DFT (PBEsol) gives monoclinic ordered PbS0.5Se0.5 [P2/m, no. 10] an a-axis length of 7.349 Å, a lattice parameter b of 4.244 Å, a c-axis lattice parameter of 10.40 Å, a ρ_calc of 8.072 g cm⁻³, a mean nearest-neighbour (NN) spacing of 2.981 Å and a lattice parameter β (conventional cell) of 90.00 degrees.
rev-vdW-DF2 predicts that cubic HS [F-43m, no. 216] has a formation energy of 0.73 eV/atom.
DFT-LDA predicts that an ultrathin sheet of Ba2GeS4Sn has a mean nearest-neighbour (NN) spacing of 2.692 Å, a distance between the outermost atomic planes of 8.740 Å, an a-axis length of 4.116 Å, a lattice parameter b of 4.495 Å and an average distance from the Ba site to its 5 nearest neighbors of 3.048 Å.
DFT (PBE) predicts that HfPtSi [Pnma] has a formation energy of -1.08 eV/atom.
MACE-MPA-0 (machine-learned potential) predicts that trigonal AlAsIn2P2 [P3m1, no. 156] (in the unit cell of In2GaP2As) has an incompressibility of 68 GPa.
DFT (PBE) predicts that Fe3Pt3PdNi5 [Pm] has a DOS near EF (about ±0.4 eV) of 0.938 states/eV per atom, a degree of spin polarisation around EF of -54.07 % and a maximum site-projected spin moment of 3.082 μ_B.
MACE-MPA-0 (machine-learned potential) gives tetragonal ordered Sn0.2Si0.3Ge0.5 [I-4m2, no. 119] ((001)-plane biaxial strain: -1.2%) a mean atomic volume of 24.1 Å³ per atom.
Experiment gives unstrained As2Nb (C2/m) a band gap of 0 eV (a metal, no gap). rev-vdW-DF2 predicts that tetragonal As2Nb [I4/mmm, no. 139] (in the unit cell of WAs2) has a calculated VBM–CBM gap of 0.00 eV.